Computed values

P1 S4 Tl3 (No. 62) was studied in rev-vdW-DF2, where its length of lattice vector a equals 8.814 Å, its b-axis lattice constant equals 10.830 Å and its c equals 9.049 Å. As measured, it has a = 8.733, b = 10.849, c = 8.959 Å (diffraction, on the paper's own axes).

cubic PbF2 was studied in optB86b-vdW, where its C33 equals 107 GPa, its C44 equals 20.8 GPa and its C66 equals 20.8 GPa. In experiments on PbF2 (Fm-3m), the C44 is 24.54 GPa (cubic, single crystal, 300 K).